InGaN<sub>2</sub> (P3m1, No. 156), +2.4% strain along the [0001] axis, no transverse cell relaxation by DFT-LDA => computed E<sub>g</sub> 0.17 eV; vs experimental value: In0.5Ga0.5N (alloy, wurtzite, P63mc): band gap = 1.75 eV (film, 295 K, optical absorption)
TiSiC<sub>2</sub> (P6<sub>3</sub>mc, No. 186) by DFT (PBE) (remark: doubtful) => harmonic mean of the directional hole effective masses 1.618 m0
IrCu<sub>2</sub>Al<sub>3</sub> (P4/mmm, No. 123) by DFT (PBEsol) => electronic DOS in a window of about ±0.2 eV centered on the Fermi energy 0.345 states/eV per atom
NbS2, sheet by GFN1-xTB (tight binding) => electronic DOS in a window of about ±0.2 eV centered on the Fermi energy 1.476 states/eV per atom, average in-plane Young's modulus of the sheet 48.35 N/m
In<sub>2</sub>Ga<sub>4</sub>P<sub>5</sub>As (Cm, No. 8), -3.6% [100] uniaxial strain by revPBE (remark: doubtful) => m<sub>e</sub>* 0.30 m0
nickel diarsenide (NiAs<sub>2</sub>) (Fm-3m, No. 225), +1% [110] uniaxial strain by MACE-MPA-0 (machine-learned potential) => cell volume per atom 17.1 Å^3/atom; vs experimental value: unstrained NiAs2 (Pnnm): volume = 16.29 Å³/atom (diffraction)
ZrTiSiGe (Pmm2, No. 25) by DFT (r2SCAN) => electronic DOS in a window of about ±0.2 eV centered on the Fermi energy 0.435 states/eV per atom
Y<sub>2</sub>Au<sub>2</sub>MgSn (P3m1, No. 156) by revPBE => electronic DOS in a window of about ±0.2 eV centered on the Fermi energy 0.782 states/eV per atom